Computed values

When BiSnIn3 (space group P21/m) is calculated with optB86b-vdW (remark: doubtful), the mean density of states in a window of roughly ±0.2 eV centred on E_F is 0.395 states/eV per atom.
When alpha-Li3Sb (biaxially strained by +1.2% in the (0001) plane) is calculated with GW (G0W0 from PBEsol), the calculated lowest direct bandgap is 2.601 eV. Experimentally, Li3Sb (Fm-3m) has a smallest direct gap of 3.1 eV (film, optical).
We ran MN15-L on 3R-NbS2 and found that its mean density of states in a window of roughly ±0.2 eV centred on E_F is 0.927 states/eV per atom and its mean carrier speed at the Fermi energy is 2.161 10⁵ m/s.
We ran DFT (PBEsol) on AgCu2SbSe4 (space group I-42m) (remark: without LO-TO splitting) and found that its highest phonon wavenumber at q = 0 (without LO–TO splitting) is 208 cm^-1.
We ran DD-r2SCANH on MoBa2O5 (space group I4mm) and found that its calculated lowest direct bandgap is 6.054 eV.
When Ti2TaNbNi2Ge10 (space group I4/mmm) is calculated with hybrid DFT (HSE06) (remark: doubtful: it includes the strain energy of another functional's geometry), the ΔH_f is -0.04 eV/atom.
When ZnPbMg2Te4 (space group Cm) is calculated with MGGAC, the calculated lowest direct bandgap is 2.217 eV.
When SiO2 (space group Ia-3d) (biaxially strained by -1.5% in the (111) plane) is calculated with DFT (r2SCAN), the min. optical phonon freq. at Γ (imag. as negative) is -31.63 cm^-1.
When gamma-Ta2Ba4O9 (space group P63/m) (-2.4% strain applied along the [1-100] axis) is calculated with DFT (r2SCAN) (remark: without LO-TO splitting), the highest phonon wavenumber at q = 0 (without LO–TO splitting) is 810 cm^-1.
When Sr3BaO8 (space group Pmm2) is calculated with evGW0@r2SCAN, the strong optical absorption onset E_onset at 10 μm⁻¹ is 7.221 eV, the R(589 nm) is 5.257 %, the optical constant n at 589 nm is 1.595, the k (589 nm) is 0.000, the optical constant n at 193 nm is 1.792 and the k (193 nm) is 0.125.
When Ca3SnF2 (space group Cmcm) (at 1 GPa) is calculated with hybrid DFT (HSE06), the strong optical absorption onset E_onset at 10 μm⁻¹ is 1.883 eV, the R(589 nm) is 49.47 %, the optical constant n at 589 nm is 4.898, the k (589 nm) is 1.996, the optical constant n at 193 nm is 0.933 and the k (193 nm) is 1.295.
We ran DFT (LDA) on ZrNbMn2 (space group P4/mmm) and found that its net magnetization is 0.00 μB per atom.
When Co4RuNb (space group F-43m) is calculated with DFT (PBEsol), the ΔH_f is -0.09 eV/atom.
When TaLu2YO7 (space group Cmcm) is calculated with DFT (PBEsol), the average electron effective mass is 1.09 m_e.
When Hg5Mg2S7 (space group R-3m) is calculated with DFT (r2SCAN), the calculated energy band gap is 0.00 eV.
We ran r2SCAN+rVV10 on MoVTi2Se8 (space group Cm) and found that its ΔH_f is -0.94 eV/atom.
When MnCuSrGe2 (space group I-4m2) is calculated with DFT (PBEsol), the min. optical phonon freq. at Γ (imag. as negative) is 79.44 cm^-1.
When Zn2PbSe2Te (space group P3m1) is calculated with hybrid DFT (HSE06), the calculated lowest direct bandgap is 1.449 eV and the m_h* (harmonic average over directions) is 0.461 m_e.
We ran DFT (r2SCAN) on CuLi3F6 (space group R3) and found that its mass density is 3.491 g/cc, its average distance from each atom to its closest neighbor is 1.907 Å, its unit-cell parameter a is 4.926 Å, its cell parameter along the c axis is 13.47 Å and its mean bond length between the Cu site and its 6 nearest neighbours is 1.896 Å.
When Ga2InBP4 (space group Amm2) is calculated with hybrid DFT (HSE06), the unit-cell parameter a is 3.772 Å, the lattice parameter b is 7.631 Å, the cell parameter along the c axis is 10.73 Å, the mass density is 4.184 g/cc and the average distance from each atom to its closest neighbor is 2.197 Å.
We ran DFT (PBEsol) on B2 InP and found that its V/N is 19.5 A^3/atom. Experiment gives InP (F-43m) a volume of 25.27 Å³/atom (diffraction).
We ran HSE06+D3 on C6H8O5 (space group P2/c) (at 2 gigapascals) and found that its calculated energy band gap is 3.79 eV.
We ran DFT (r2SCAN) on TaNb2W3Al2 (space group C2) and found that its mass density is 12.36 g/cc, its average distance from each atom to its closest neighbor is 2.605 Å, its unit-cell parameter a is 7.153 Å, its lattice parameter b is 7.173 Å, its cell parameter along the c axis is 5.093 Å and its interaxial angle β in the conventional cell is 90.34 deg.
When Rh3Au5 (space group I-4m2) is calculated with DFT (r2SCAN), the mean density of states in a window of roughly ±0.2 eV centred on E_F is 1.068 states/eV per atom.